Compound, Symmetry, Case, observed, Method, Remark, Result
C3H5AgOS2, P21/c, -, -, r2SCAN+rVV10, -, "single-layer thickness (outermost atoms, center to center) 12.33 Å; interlayer distance in the bulk crystal 11.88 Å; min. interlayer contact length 2.10 Å"
(011̄3)-oriented 1T-VSe₂ surface, -, terminated by Se over V, "VSe2 (P-3m1): work function 5 eV (film, 1 layer, 300 K, synchrotron photoemission)", r2SCAN+rVV10, -, work function 5.5 eV
(101)-oriented tetragonal IrFe₄ surface, I4/m, terminated by Fe over Fe and Ir, -, DFT-r2SCAN, -, work function 4.2 eV
Li2HfF6, P-31m, interstitial F, -, r2SCAN with HSE06 band edges, -, number of unpaired electrons in the +2 charge state 3; number of unpaired electrons in the +1 charge state 0.00; number of unpaired electrons in the 0 charge state 1; number of unpaired electrons in the -1 charge state 0.00
(001)-oriented orthorhombic Bi₂La₄S₉ surface, Pnma, terminated by S over Bi, -, r2SCAN+rVV10, -, outward displacement of the outermost S atoms relative to the slab centre -0.14 Å
(111̄)-oriented monoclinic GaAgSeS surface, Cc, "terminated by Ag over S, from the bulk band edges", -, DFT-HSE06, -, EA 4.3 eV
eta-Mn₃N₂, -, Co at infinite dilution, -, DFT-r2SCAN, it replaces Mn, dissolution energy at saturation 0.66 eV; solute-induced volume change -3.0 Å³ per solute atom; magnetic moment of the solute atom 1.5 μ_B
CaCu2O4, Pmna, "(010) surface, ending in half a plane of O over Cu", -, DFT-r2SCAN, -, computed Eg(surface) 0.00 eV
(111)-oriented L21 AlHfCo₂ surface, -, terminated by half a plane of Hf over Co, -, DFT-r2SCAN, -, outward displacement of the outermost Hf atoms relative to the slab centre -0.10 Å
SrSc2(SeO3)4, P-1, "Sc on Sr's site, in the growth that favours it most", -, r2SCAN with HSE06 band edges, -, ΔHf (EF = E_VBM + Eg/2) 2.29 eV
tetragonal CaLi₂GeO₄, I4̄2m, La-for-Ca substitution, -, r2SCAN with HSE06 band edges, -, transition level (1+/1-) above Ev 5.20 eV; transition level (1+/1-) below Ec 0.97 eV
orthorhombic Ag₃PSe₄, Pmn2₁, "As-for-Se substitution, 4b site (0.23, 0.64, 0.5), under growth conditions most favorable to the defect", -, r2SCAN with HSE06 band edges, further charges may be stable, ΔHf (EF = E_VBM + Eg/2) 1.41 eV
(110)-oriented tetragonal Ti₇HfBa₈O₂₄ surface, I4mm, "terminated by half a plane of O over Ba₄HfTi₃O₄, from the bulk band edges", -, DFT-r2SCAN, -, EA 4.0 eV
LiNbO3-type TaLiO₃, -, Hf-for-Li substitution, -, DD-RSH-CAM, -, "ZPL (h⁺ capture at q = +2) 5.81 eV; Franck–Condon shift for hole capture at charge +2 0.82 eV; mean energy of the phonons coupled to hole capture by a centre of charge +2 97 meV; S (Huang–Rhys, lower bound) for h⁺ capture at q = +2 8.5; classical barrier ΔEb for non-radiative hole capture in the +2 charge state 7.55 eV; luminescence band maximum for radiative capture of a hole by the defect with charge +2 4.99 eV"
fluorite-type HoH₂, -, "neutral vacant Ho site, in the holmium-rich limit", -, DFT-r2SCAN, -, defect formation energy 3.7 eV
MnCo4Ga5, P4/mmm, "(100) surface, ending in MnCo4 over 5 Ga", -, DFT-r2SCAN, -, work function 4.1 eV